| Formula | Space group | Case | Functional | Remark | Result | experiment |
|---|---|---|---|---|---|---|
| ordered W0.5Mo0.5Te1.25S0.25Se0.5 | Pm | - | rVV10 | doubtful: it relaxed to a cell whose proportions differ from the given one's by over 8% | volume per atom 24.3 Å3/atom | - |
| InB3P3As | P3m1 | - | DFT-HSE06 | - | lowest optical phonon frequency at Γ (imaginary shown as negative) 35.63 cm^-1 | - |
| barium iridium fluoride BaIrF6 | R-3m | -0.75% equibiaxial strain in (11-20) | SevenNet-l3i5 (machine-learned potential) | - | volume per atom 15.4 Å3/atom | unstrained BaIrF6 (R-3): volume = 14.38 Å³/atom (293 K, diffraction) |
| CaCo3ZnAl | P2/m | - | DFT-PBEsol | - | bulk elastic modulus 110 GPa | - |
| NiAs-type SnCu | P63/mmc | +2.4% biaxial strain in the (10-10) plane, other dimensions held | DFT-PBEsol | without LO-TO splitting | maximum zone-center phonon frequency (no LO-TO splitting) 203 cm^-1 | - |
| WMoRhRu intermetallic | Pmmm | - | DFT-r2SCAN | - | volume per atom 14.6 Å3/atom | - |
| GaAl2B2P5 | R3m | - | DFT-r2SCAN | - | volume per atom 16.9 Å3/atom | - |
| beta-InSe | P63/mmc | uniaxially strained by +1% along [1-100] | HSE06+D3 | - | volume per atom 30.4 Å3/atom | - |
| Mg3Hf2Ru intermetallic | P4/mmm | - | DFT-r2SCAN | - | near-Fermi-level density of states (DOS, window half-width ≈ 0.2 eV) 0.841 states/eV per atom; orientationally averaged unscreened plasma frequency 3.861 eV; intraband plasma frequency ωp (E ∥ ab) 4.331 eV; intraband plasma energy for polarisation parallel to the c axis 2.682 eV; orientationally averaged ρλ figure of merit 12.09 10⁻¹⁶ Ω m²; resistivity–mean free path product in the basal plane 9.807 10⁻¹⁶ Ω m² | - |
| Co2Ir intermetallic | P-6m2 | - | r²SCAN+SOC | not the ground state | net magnetization 1.39 μB per atom | - |
| scandium indium aluminum nitride Sc2In2Al3N7 | R3m | - | PET-OMat-S (machine-learned potential) | - | lowest optical phonon frequency at Γ (imaginary shown as negative) 69.29 cm^-1; directionally averaged lattice thermal conductivity κL at room temperature 6.045 W/m-K; phonon thermal conductivity perpendicular to the c-axis at room temperature 6.838 W/m-K; lattice thermal conductivity κL along c at room temperature 4.458 W/m-K; direction-averaged lattice contribution to the thermal conductivity at room temperature with every element isotopically pure 6.048 W/m-K | - |
| HfRuIrIn intermetallic | F-43m | - | DFT-HSE06 | doubtful: it includes the strain energy of another functional's geometry | E_f -0.86 eV/atom | - |
| In2AlP2N | Cm | - | mBJ | - | conduction-band effective mass 0.15 mₑ | - |
| ordered SnS0.75Se0.75Te0.5 | P3m1 | - | rVV10 | - | unit-cell parameter a 3.921 angstrom; lattice constant c 24.31 angstrom; mass per unit volume 5.454 g cm⁻³; ⟨dNN⟩ 2.769 angstrom | - |
| Mo2PtNi intermetallic | P4/mmm | - | DFT-PBEsol | doubtful | near-Fermi-level density of states (DOS, window half-width ≈ 0.2 eV) 0.907 states/eV per atom; ⟨vF⟩ 3.121 10⁵ m/s | - |
| ordered Ga0.5Al0.5N | Pmn21 | -4.5% equibiaxial strain in (001) | PET-OMat-S (machine-learned potential) | - | volume per atom 10.4 Å3/atom | - |
| BaCaPH | P63mc | - | DFT-PBEsol | without LO-TO splitting | maximum zone-center phonon frequency (no LO-TO splitting) 805 cm^-1 | - |
| Ga2Al2P3As | P3m1 | - | PET-OMat-S (machine-learned potential) | - | E_f -0.49 eV/atom | - |
| Ba2CaAu intermetallic | P4/mmm | - | DFT (LDA) | - | near-Fermi-level density of states (DOS, window half-width ≈ 0.2 eV) 0.932 states/eV per atom; ⟨vF⟩ 3.267 10⁵ m/s; orientationally averaged unscreened plasma frequency 3.138 eV; intraband plasma frequency ωp (E ∥ ab) 3.384 eV; intraband plasma energy for polarisation parallel to the c axis 2.578 eV; orientationally averaged ρλ figure of merit 20.06 10⁻¹⁶ Ω m² | - |
| MgPbPAs | I212121 | - | GLLB-SC | - | reciprocal of the direction-averaged inverse hole effective mass 0.162 mₑ | - |
| sodium copper tin chloride Na2CuSnCl6 | R3 | - | r²SCAN+SOC | - | near-Fermi-level density of states (DOS, window half-width ≈ 0.2 eV) 0.203 states/eV per atom | - |
| Ga5C3N | P63mc | - | DFT-HSE06 | - | calculated minimum direct band gap 1.306 eV | - |
| VPt3 | Pm-3m | +2% uniaxial strain along [111] | DFT-PBEsol | - | volume per atom 14.6 Å3/atom | unstrained VPt3 (Pm-3m): volume = 14.49 Å³/atom (diffraction) |
| tantalum niobium molybdenum phosphide TaNb2MoP4 | P3m1 | - | DFT (LDA) | - | near-Fermi-level density of states (DOS, window half-width ≈ 0.2 eV) 0.330 states/eV per atom | - |
| ordered Cd2Sn0.5Ge0.5O4 | C2/m | +1.5% equibiaxial strain in (010) | HSE12 | - | calculated minimum direct band gap 2.372 eV; strain energy per atom 4.138 meV/atom; mean in-plane normal stress in the tension-positive convention 3.355 GPa | - |
| Ag2SnS2Se | Cmc21 | - | PET-OMat-S (machine-learned potential) | - | bulk elastic modulus 45 GPa | - |
| VSiC2 | Pmn21 | - | MACE-MPA-0 (machine-learned potential) | - | lowest optical phonon frequency at Γ (imaginary shown as negative) 139.1 cm^-1 | - |
| B2Al4AsSb5 | P3m1 | - | DFT-r2SCAN | - | volume per atom 24.6 Å3/atom | - |
| BaSrSbI | R3m | - | optB88-vdW | - | reciprocal of the direction-averaged inverse hole effective mass 0.513 mₑ; G_Hill 14.21 GPa; polycrystalline Young's modulus (Hill) 35.63 GPa; elastic tensor component C11 46.01 GPa; elastic tensor component C12 14.53 GPa | - |
| titanium nitride Ti4N3 | Cmmm | - | MACE-MPA-0 (machine-learned potential) | - | E_f -1.62 eV/atom | - |
| ReSi | P213 | - | MACE-MPA-0 (machine-learned potential) | - | E_f -0.32 eV/atom | formation enthalpy = -52.9 kJ/mol (298 K) |
| nickel copper phosphide NiCuP2 | P-3m1 | - | GAM | - | near-Fermi-level density of states (DOS, window half-width ≈ 0.2 eV) 0.276 states/eV per atom; ⟨vF⟩ 6.608 10⁵ m/s | - |